Compound  Space group  System  Method  Remark  Result  measured
trigonal YSc3In2N6  P-3m1, no. 164  -  HSE  -  calculated largest gap near EF 1.967 eV; calculated E_LUMO − E_HOMO 1.967 eV  -
wurtzite-stannite Cu2ZnGeS4  Pmn21, no. 31  vanadium incorporated on the zinc sublattice, 1-in-4 replacement  GGA-PBEsol  doubtful  calculated largest gap near EF 0.336 eV  undoped Cu2ZnGeS4 (orthorhombic, Pmn21): band gap 2.0 eV
monoclinic LaNi2O4  C2/c, no. 15  magnesium incorporated on the lanthanum sublattice (MgLa), 1-in-4 replacement  HSE  doubtful: the cell isn't fully relaxed  calculated largest gap near EF 0.647 eV; calculated E_LUMO − E_HOMO 0.647 eV; total spin moment per cell 5 Bohr magnetons; highest spin moment of any atom 0.840 Bohr magnetons  -
AlB3P3As  Pm  neutral B vacancy (next to 4 P), 32-atom cell  GFN1-xTB (tight binding)  -  calculated largest gap near EF 0.975 eV; calculated E_LUMO − E_HOMO 0.000 eV  -
orthorhombic Ca2AsH  Cmcm, no. 63  neutral arsenic vacancy (VAs), periodic cell with 32 atoms  HSE  -  calculated largest gap near EF 0.450 eV; calculated E_LUMO − E_HOMO 0.321 eV; total spin moment per cell 1 Bohr magnetons; highest spin moment of any atom 0.039 Bohr magnetons  -
orthorhombic WMo3S2Te6  Imm2, no. 44  -  rVV10  -  calculated largest gap near EF 0.516 eV; calculated E_LUMO − E_HOMO 0.516 eV  -
tetragonal BaTiO3  -  sulfur incorporated on the oxygen sublattice (SO) (next to 1 Ti), dopant: S, 8.33%  GGA-PBEsol  -  calculated largest gap near EF 1.650 eV; calculated E_LUMO − E_HOMO 1.650 eV  undoped BaTiO3 (P4mm): band gap 3.2 eV
Hf4TiSSe9  -  neutral Ti-on-Hf antisite (site 2 of 4) in a sheet, 30-atom cell  HSE  -  calculated largest gap near EF 1.110 eV; calculated E_LUMO − E_HOMO 1.110 eV  -
monoclinic ZrPtSe4  C2/m, no. 12  -  r2SCAN+rVV10  -  calculated largest gap near EF 0.566 eV; calculated E_LUMO − E_HOMO 0.566 eV  -
monoclinic H2FePO5  C2/c, no. 15  nickel incorporated on the iron sublattice (NiFe), 1-in-4 replacement  HSE  not the ground state  calculated largest gap near EF 2.336 eV; calculated E_LUMO − E_HOMO 2.336 eV; total spin moment per cell 16 Bohr magnetons; highest spin moment of any atom 4.178 Bohr magnetons  -
orthorhombic Cd2SSe  I212121, no. 24  -  mBEEF  -  calculated largest gap near EF 1.515 eV; calculated E_LUMO − E_HOMO 1.515 eV  -
Ge-III  -  -  LC-ωPBE  -  calculated largest gap near EF 5.559 eV; calculated E_LUMO − E_HOMO 5.559 eV  -